Calculated properties

We ran DFT (LDA) on rock-salt magnesium oxide and found that its static dielectric constant ε0 is 9.7. Experimentally, it has a static permittivity of 9.65.
We ran DFT-PBEsol on cesium silver indium chloride double perovskite (remark: doubtful) and found that its static dielectric constant ε0 is 9.9.
We ran DFT-PBEsol on trigonal ordered Mg0.5Zn0.5Se (P3m1, no. 156) and found that its static dielectric constant ε0 is 8.8.
We ran DFT-PBEsol on half-Heusler ZrNiGe (F-43m) (remark: doubtful) and found that its static dielectric constant ε0 is 25.2.
When trigonal ZrSiC2 (P3m1, no. 156) is calculated with DFT-PBEsol (remark: doubtful), the static dielectric constant ε0 is 22.4.
We ran DFT-PBEsol on tetragonal K3NaMg4Sb4 (I4mm, no. 107) (remark: doubtful) and found that its static dielectric constant ε0 is 14.7.
We ran DFT-PBEsol on rhombohedral K4ZnAsP (R3m, no. 160) (remark: doubtful) and found that its static dielectric constant ε0 is 8.6.
We ran DFT-PBEsol on rhombohedral zinc silicon nitride (R3m, no. 160) (remark: doubtful) and found that its static dielectric constant ε0 is 10.7.
When cubic ZrCoP (F-43m, no. 216) is calculated with DFT-PBEsol, the static dielectric constant ε0 is 26.3.
When trigonal MgLi2O2 (P-3m1, no. 164) is calculated with PBE+D3(BJ), the static dielectric constant ε0 is 8.5.
We ran DFT-PBEsol on delafossite copper aluminum oxide (R-3m, no. 166) and found that its static dielectric constant ε0 is 9.5. As measured, it has a static permittivity of 9.3 (single crystal, in the basal plane, infrared reflectance and fringe fit).
We ran DFT-PBEsol on wurtzite boron phosphide and found that its static dielectric constant ε0 is 9.4. In the lab, BP (cubic, F-43m) shows a static permittivity of 11 (298 K).
We ran DFT-PBEsol on tetragonal Cd2ZnS3 (I-4m2, no. 119) (remark: doubtful) and found that its static dielectric constant ε0 is 9.7.
We ran DFT-PBEsol on tetragonal ordered Sc0.5In0.5N (P4/mmm, no. 123) (-3% biaxial strain in the (001) plane, other dimensions held) (remark: doubtful) and found that its static dielectric constant ε0 is 47.7.
When B4PN3 (Cm) is calculated with DFT-PBEsol, the static dielectric constant ε0 is 8.9.
We ran DFT-PBEsol on tetragonal MgAl2GeN4 (I-4, no. 82) and found that its static dielectric constant ε0 is 8.8.